DFT results

SrCu3Ge2 (C2/m) by PET-OMAD-S (machine-learned potential) -> min. optical phonon freq. at Γ (imag. as negative) 56.52 cm⁻¹
Hf5Fe2Au (#140), Nb_Hf defect (14-fold site), 1 in 20 by r2SCAN meta-GGA -> cell length a 7.162 Å, length of lattice vector c 11.35 Å, mean dopant–neighbour distance over the 14 closest atoms 2.977 Å, change in cell volume per atom -0.569 %
ZrTi3Pt4Pd8 (#139) by MS-B86bl (remark: doubtful: the average over energy may be far from the value at the Fermi level itself, and can even change the other way) -> near-Fermi-level density of states (DOS, window half-width ≈ 0.4 eV) 0.496 states/eV per atom
Pd2Te3 (R-3m), (11-20) surface, 6.0 Å film by r2SCAN meta-GGA -> work function Φ 4.84 eV
Cd2Zn2Se3Te (#160), Cu_Cd defect (site 1 of 2), 1 in 8 by BEEF-vdW (remark: doubtful: it includes the strain energy of another functional's geometry) -> ΔE_sub 1.38 eV
SrNi2Si2 (#139), (101) facet, 11.2 Å film by DFT (PBEsol) -> near-Fermi-level density of states (DOS, window half-width ≈ 0.2 eV) 0.642 states/eV per atom
Ca2Pd3Sb (#194), (10-10) facet, 4.8 Å film by r²SCAN+SOC (remark: doubtful: it includes the strain energy of another functional's geometry) -> surface energy per unit area 1.06 J/m^2
CrCuAl (#129), (001) facet, 8.4 Å film by DFT (PBEsol) -> near-Fermi-level density of states (DOS, window half-width ≈ 0.2 eV) 0.617 states/eV per atom
Ti2AlO (#194) by SCAN+rVV10 -> near-Fermi-level density of states (DOS, window half-width ≈ 0.4 eV) 0.579 states/eV per atom
spinel GeCu2O4, P_Cu defect, 1 in 8 by HSE06 hybrid DFT (remark: doubtful: it includes the strain energy of another functional's geometry) -> ΔE_sub 2.66 eV
Cu3Si2 (#166) by vdW-DF-C09 -> near-Fermi-level density of states (DOS, window half-width ≈ 0.2 eV) 0.248 states/eV per atom
sphalerite (ZnS), boron-on-zinc substitution, on 1 of 27 sublattice sites by HSE06 hybrid DFT -> calculated maximum bandgap in the neighbourhood of the Fermi energy 2.866 eV, total spin magnetic moment of the cell 1 Bohr magnetons, maximum atom-resolved spin moment 0.086 Bohr magnetons [experiment: undoped ZnS (β, zincblende, F-43m): band gap 3.84 eV]
Cs2AgCl7 (#139), (010) facet, 15.1 Å film by HSE06 hybrid DFT -> ionization energy 7.61 eV
perovskite calcium metastannate, Nb_Sn defect, 1 in 8 by HSE06 hybrid DFT (remark: doubtful: the run may have ended in a false, metastable or unconverged electronic or spin state) -> calculated maximum bandgap in the neighbourhood of the Fermi energy 4.209 eV, calculated E_LUMO − E_HOMO 0.000 eV [experiment: undoped CaSnO3 (Pnma): band gap 4.6 eV (powder, diffuse reflectance)]
Pt3Bi2Se2 (I213), P substituting for Se, 1 in 8 by HISS -> near-Fermi-level density of states (DOS, window half-width ≈ 0.4 eV) 0.216 states/eV per atom
orthorhombic perovskite bismuth indate (#33), (100) facet, 8.9 Å film by HSE06 hybrid DFT -> calculated smallest direct gap 3.541 eV
Zr3TiAs4 (#156), (11-20) facet, 3.7 Å film by HSE06 hybrid DFT -> near-Fermi-level density of states (DOS, window half-width ≈ 0.2 eV) 0.345 states/eV per atom
Fr2VOF5 (#107), (100) facet, 9.5 Å film by HSE06 hybrid DFT -> EA 4.05 eV
dilanthanum triselenide (#167), (0001) facet, 6.5 Å film by DFT (PBEsol) -> EA 2.74 eV
HfPt2Cu, (100) thin film, about 8 Å thick ({110} on the underlying tetragonal axes), with Zn for the outermost Cu by r2SCAN meta-GGA -> work function Φ 4.63 eV
Zr2PtSi2 (#71), (100) facet, 7.6 Å film by DFT (PBEsol) -> work function Φ 4.18 eV
stannite-type Cu2CdSiTe4, Cr_Cd defect, 1 in 4 by HSE06 hybrid DFT -> calculated E_LUMO − E_HOMO 0.655 eV, total spin magnetic moment of the cell 4 Bohr magnetons, maximum atom-resolved spin moment 3.862 Bohr magnetons
Sn2Ge3 (#12), Sb_Ge defect (site 2 of 3), 1 in 18 by r2SCAN meta-GGA -> ΔE_sub 0.37 eV
Zr3PdAl3Ge2 (#157), Si_Ge defect, 1 in 6 by TM (remark: doubtful: it includes the strain energy of another functional's geometry) -> ΔE_sub -0.25 eV
ScNb2Si2 (P4/mbm), neutral Si vacancy, 30-atom cell, from the pure elements by PET-OMat-S (machine-learned potential) -> defect formation enthalpy ΔHf 3.23 eV
Ti2MoCu (P4/mmm), (110) surface, 8.9 Å film by r²SCAN+SOC -> near-Fermi-level density of states (DOS, window half-width ≈ 0.2 eV) 0.962 states/eV per atom
Ga4AlSb5 (I-4), (100) surface, 4.8 Å film by HISS -> ionization energy 4.70 eV
Ba2SrV2O8 (#166) by HSE06 hybrid DFT -> calculated maximum bandgap in the neighbourhood of the Fermi energy 5.449 eV, calculated E_LUMO − E_HOMO 5.449 eV
Nb5Ni (#65), (100) facet, 9.1 Å film by vdW-DF3-opt2 (remark: doubtful: it includes the strain energy of another functional's geometry) -> surface energy per unit area 2.38 J/m^2
Pt2Cu (Cmcm), (100) surface, 3.8 Å film by MEAM (force field) -> surface energy per unit area 1.87 J/m^2
Tl2O2ClBr (Pmm2) by rVV10 (remark: without LO-TO splitting) -> top zone-centre optical mode 516 cm⁻¹
B2 ZrCo (Pm-3m) by DFT (PBEsol) (remark: not the ground state) -> near-Fermi-level density of states (DOS, window half-width ≈ 0.2 eV) 1.170 states/eV per atom, average band velocity magnitude at EF 3.816 10⁵ m/s, spin polarization near EF -11.14 %, maximum atom-resolved spin moment 0.522 Bohr magnetons